Computed values

crystal  space group  system  functional  remark  computed energy gap [eV]  measured
PtNi2CuAl4(110)  P4mm  10.3 Å film  DFT-PBEsol  -  0.00  -
Nb3Mo2Ru  -  (010)-oriented film, about 14 Å thick ({110} on the underlying cubic axes)  DFT-HSE06  -  0.00  -
RaAg2SiSe4(010)  I222  10.9 Å film  DFT-HSE06  -  2.06  -
InSbSnS(11-20)  R3m  4.8 Å film  DFT-PBEsol  -  1.10  -
RuPt  P4/nmm  -  HSEsol  -  0.00  -
Ti2PtCuAl2(11-20)  P-6m2  6.5 Å film  DFT-PBEsol  -  0.00  -
HgZn2Te3(010)  Cc  13.2 Å film  DFT-HSE06  -  1.85  -
HfSSe  C2/m  sheet, 2 layers  HISS  -  1.77  -
W3B2  P4/mbm  (101) surface, 5.6 Å film  DFT-HSE06  -  0.00  -
BaNiAuP(100)  P4/nmm  7.7 Å film  DFT-HSE06  -  0.00  -
Zr2VCo2Cu  C2/m  -  DFT-PBEsol  -  0.00  -
YSc2Pd4Zn(11-20)  R-3m  6.8 Å film  DFT-HSE06  -  0.00  -
Sr4BiSbBr2  P2_1/m  -  TPSSh  -  1.37  -
Ba5SrZrO8  Immm  -  GW (G0W0@HSE06)  -  4.47  -
Cu2HgSiS4  I-42m  -  DFT-HSE06  -  1.51  -
Y2ScInN4(110)  Pmm2  8.4 Å film  HSEsol  -  1.03  -
Co2PtNi2  R-3m  -  PBEsol+DMFT  -  0.00  -
ordered K1.25Na0.75O  Imm2  -  GW (G0W0@r²SCAN)  -  2.14  -
MgSc5Pt4  P4/mmm  (110) surface, 9.4 Å film  DFT-HSE06  -  0.00  -
Ge8Se2TeS5  Cm  -  DFT-HSE06  doubtful  0.65  -
Pd2AuCuSn4(10-10)  P-3m1  10.7 Å film  DFT-HSE06  -  0.00  -
Ti3GaN(100)  P4/mbm  8.5 Å film  DFT-r2SCAN  -  0.00  -
Mg3SnSe4  I-42m  -  DSH  -  1.93  -
Y6CuSe3S2(010)  C2/m  11.9 Å film  HISS  -  0.00  -
Fe4Rh5Zn(101)  P4/mmm  11.6 Å film  DFT-PBEsol  -  0.00  -
BaMgZn2Ga2  P-3m1  (11-20) surface, 6.6 Å film  DFT-r2SCAN  -  0.00  -
BaSr4Ca8(110)  C2/m  15.5 Å film  optB88-vdW  -  0.00  -
ordered In0.75Ga0.25P  I-42m  -  DFT-HSE06  -  1.61  In0.75Ga0.25P (P63mc): band gap 1.6 eV (nanostructure, 10 K, photoluminescence assigned to band-to-band emission)
InSbO3  R-3  sheet, 3 layers  r²SCAN+D3(BJ)  -  3.54  -
Sr2CaRuO6  Fm-3m  -  PBEsol+SOC  not the ground state  0.00  -
HfAuAg  P4/mmm  (110) surface, 5.0 Å film  DFT-HSE06  -  0.00  -
GdNi4As2(100)  P4_2/mnm  14.4 Å film  DFT-PBEsol  -  0.00  -